Computed values

Calculations on Ga2AlSb3 (I-4m2) (-3% biaxial strain in the (001) plane) with DFT-PBE yield a calculated band gap of 0.53 eV.
Calculations on monoclinic MgSnGe2N4 (Cm, #8) (at 20 GPa) with DFT-PBEsol yield a V/N of 11.6 Å3/atom.
Calculations on tetragonal InLiO (P-42m, #111) with MACE-MPA-0 (machine-learned potential) (remark: without LO-TO splitting) yield a highest Γ-point phonon frequency of 741 1/cm.
Calculations on cubic niobium (Nb) (Im-3m, #229) with DFT-PBEsol yield a mass density of 8.834 g/cm3, a ⟨d_NN⟩ of 2.831 Å, a cell length a of 3.269 Å and a mean bond length between the Nb site and its 8 nearest neighbours of 2.831 Å. When Nb (Im-3m) is measured, the density is 8.57 g/cm³ (bc cubic, 293 K) and a = 3.296 Å (bcc).
With DFT-PBE, we obtain for orthorhombic LaMn2NiIn6 (Pmmn, #59) a V/N of 21.6 Å3/atom.
With DFT-PBE, we obtain for tetragonal SnC3 (P-4m2, #115) a V/N of 10.4 Å3/atom.
With PBE0, we obtain for trigonal Ge2Y2O5 (P-3m1, #164) a calculated minimum vertical band gap of 2.262 eV.
Calculations on AsP2 (P21/m) with PBE+D3(BJ) yield a ΔE_f of 0.15 eV per atom.
Calculations on tetragonal MnFePd6 (P4/mmm, #123) with DFT-PBEsol yield a density of states within about 0.2 eV of the Fermi energy of 0.708 states/eV per atom, a spin polarisation in the vicinity of the Fermi level of -17.16 % and a largest local magnetic moment (spin contribution) of 3.803 μ_B.
With spline MEAM (force field), we obtain for face-centered cubic titanium (ε_[110] = +1.6%, uniaxial) a V/N of 17.9 Å3/atom. When unstrained Ti (P63/mmc) is measured, the volume is 17.66 Å³/atom (diffraction).
Calculations on rhombohedral PbSi6C7 (R3m, #160) with MACE-MPA-0 (machine-learned potential) yield a V/N of 11.7 Å3/atom.
Calculations on V2Si (P63/mmc) with DFT-PBEsol yield a mass density of 5.681 g/cm3, a ⟨d_NN⟩ of 2.445 Å, a cell length a of 4.216 Å, a lattice constant c of 4.935 Å and an average distance from the V site to the atoms in its nearest-neighbour shell of 2.652 Å. When V2Si (phase not stated) is measured, the density is 5.48 g/cm³ (288 to 298 K).
Calculations on orthorhombic SiGe (Pnma, #62) (ε_[010] = +2%, uniaxial) with Tersoff (force field) yield a strain energy E_s of 3.726 meV per atom and a uniaxial stress (tension positive) of 2.825 GPa.
With DFT-PBE, we obtain for HfNbO4 (P-4m2) a V/N of 10.9 Å3/atom.
With DFT-PBE, we obtain for orthorhombic AlInSb2 (Ima2, #46) (remark: doubtful: it includes the strain energy of another functional's geometry) a ΔE_f of -0.10 eV per atom.
Calculations on TlI-type silver chloride (Cmcm, #63) with DFT-PBE yield a ΔE_f of -0.41 eV per atom. In experiments on AgCl (NaCl type, Fm-3m), the formation enthalpy is -30.36 kcal/mol (298 K).